Calculated properties

crystal & symmetry & system & method & remark & result & experimental value \\
\hline
hexagonal Na$_2$PF & #187 & at a pressure of 5 GPa & DFT-PBEsol & - & mean atomic volume 16.8 Å³ per atom & - \\
orthorhombic NbVO$_4$ & #65 & +2.25% equibiaxial strain in (001) & DFT-PBE & not the ground state & maximum local spin moment 1.180 μ_B & - \\
hexagonal MoSSe & #187 & uniaxial [0001] strain of -1% & GFN1-xTB (tight binding) & doubtful: it relaxed to a cell whose proportions differ from the given one's by over 8% & lowest optical phonon frequency at Γ (imaginary shown as negative) 21.39 cm-1 & - \\
NbTe4 & P4/mcc & - & DFT-PBE & - & lowest optical phonon frequency at Γ (imaginary shown as negative) 64.39 cm-1 & - \\
orthorhombic TiZr$_3$O$_8$ & #25 & constrained to the HfZr$_3$O$_8$ lattice & DFT-PBEsol & - & calculated direct gap E$_g$,dir 2.525 eV & - \\
tetragonal RbGaF$_4$ & #119 & constrained to the CsGaF$_4$ lattice & DFT (LDA) & - & K$_0$ 13 GPa & - \\
orthorhombic Ta$_3$Al$_5$ & #47 & - & PET-OMAD-S (machine-learned potential) & - & G$_H$ 85.77 GPa; Hill-averaged Young's modulus 214.4 GPa; ν$_H$ 0.250; polycrystalline longitudinal sound velocity 5.404 km/s; aggregate shear-wave velocity V$_S$ 3.119 km/s; Debye temperature derived from elastic moduli 409.5 K & - \\
monoclinic In$_3$As$_2$Sb & #8 & ordered, space group Cm, 44% unlike pairs & MACE-MPA-0 (machine-learned potential) & - & G$_H$ 18.15 GPa; Hill-averaged Young's modulus 48.11 GPa; ν$_H$ 0.325; empirical-model Hv 2.741 GPa; polycrystalline longitudinal sound velocity 3.616 km/s; aggregate shear-wave velocity V$_S$ 1.841 km/s & - \\
tetragonal InGaN$_2$ & #123 & at a pressure of 20 GPa & TPSS & - & calculated electronic band gap 0.00 eV & In0.5Ga0.5N (alloy, wurtzite, P63mc): band gap 1.75 eV (film, 295 K, optical absorption) \\
cubic Ge$_3$C$_5$ & #215 & - & DFT-r2SCAN & - & K$_0$ 222 GPa & - \\
orthorhombic Sc$_3$AlN$_4$ & #47 & -0.75% equibiaxial strain in (100) & MACE-MPA-0 (machine-learned potential) & without LO-TO splitting & highest phonon wavenumber at q = 0 (without LO–TO splitting) 656 cm-1 & - \\
MgZnO2 & P3m1 & +1% biaxial strain in the (0001) plane & HSE06@PBE & - & calculated electronic band gap 3.70 eV & Mg0.5Zn0.5O (alloy): band gap 4.5 eV (film, metastable solid solution) \\
tetragonal Ba$_2$TiSnO$_6$ & #123 & - & DFT-PBEsol & - & unit-cell parameter a 5.720 angstrom; unit cell dimension c 4.068 angstrom; theoretical density 6.702 g/cm³; ⟨d$_{NN}$⟩ 2.164 angstrom; shortest O–neighbor distance in the first coordination shell 1.964 angstrom; longest O–neighbour distance in the first coordination sphere 2.081 angstrom & - \\
cubic NiCd$_3$ & #221 & constrained to the PdCd$_3$ lattice & DFT-PBE & - & net magnetic moment μ 0.00 μB/atom & - \\
hexagonal CeAgSn & #186 & - & DFT-r2SCAN & doubtful & density of states within about 0.2 eV of the Fermi energy 1.510 states/eV per atom; spin polarization near the Fermi level 92.99 % & - \\
Mo2S3Te & - & sheet, -3% biaxial strain in its plane & HSE06@PBE & - & calculated direct gap E$_g$,dir 1.979 eV & - \\